Calculated properties

ScCuZnAl (F-43m, cubic) | HSE12 | elastic constant C44 77.32 GPa | Poisson's ratio (Hill average) 0.267 | longitudinal speed of sound in a polycrystal 5.661 km/s | transverse speed of sound in a polycrystal 3.191 km/s | elastic Debye temperature 423.1 K
MnCo3 (P63/mmc) | PET-OMat-S (machine-learned potential) | elastic constant C44 116.0 GPa | Poisson's ratio (Hill average) 0.113 | longitudinal speed of sound in a polycrystal 5.843 km/s | transverse speed of sound in a polycrystal 3.858 km/s | elastic Debye temperature 578.5 K
MnNi$_6$Hg (P4/mmm, tetragonal) | SevenNet-l3i5 (machine-learned potential) | elastic constant C44 85.35 GPa | Poisson's ratio (Hill average) 0.352 | longitudinal speed of sound in a polycrystal 4.522 km/s | transverse speed of sound in a polycrystal 2.159 km/s | elastic Debye temperature 315.4 K
L12 TiAl$_3$ (Pm-3m, cubic) | DFT (r2SCAN) | elastic constant C44 87.62 GPa | Poisson's ratio (Hill average) 0.223 | longitudinal speed of sound in a polycrystal 7.999 km/s | transverse speed of sound in a polycrystal 4.775 km/s | elastic Debye temperature 631.4 K; vs experimental value: TiAl3 (I4/mmm): Poisson's ratio = 0.16 (single crystal), Debye temperature = 681 K (single crystal, 295 K, from elastic constants, ultrasonic velocities)
MnNi$_{12}$Ag$_3$ (P4/mmm, tetragonal) | PET-OMat-S (machine-learned potential) | elastic constant C44 98.48 GPa | Poisson's ratio (Hill average) 0.315 | longitudinal speed of sound in a polycrystal 5.268 km/s | transverse speed of sound in a polycrystal 2.740 km/s | elastic Debye temperature 397.4 K
FeCo$_3$Pt$_3$ (R3m, rhombohedral) | MACE-MPA-0 (machine-learned potential) | elastic constant C44 77.91 GPa | Poisson's ratio (Hill average) 0.318 | longitudinal speed of sound in a polycrystal 4.813 km/s | transverse speed of sound in a polycrystal 2.486 km/s | elastic Debye temperature 347.9 K
RhNiP (P4/nmm, tetragonal) | MACE-MPA-0 (machine-learned potential) | elastic constant C44 67.74 GPa | Poisson's ratio (Hill average) 0.360 | longitudinal speed of sound in a polycrystal 6.144 km/s | transverse speed of sound in a polycrystal 2.876 km/s | elastic Debye temperature 420.0 K
WRh3 (P63/mmc) | PET-MAD-S 1.6 (machine-learned potential) | elastic constant C44 110.0 GPa | Poisson's ratio (Hill average) 0.283 | longitudinal speed of sound in a polycrystal 5.333 km/s | transverse speed of sound in a polycrystal 2.935 km/s | elastic Debye temperature 403.0 K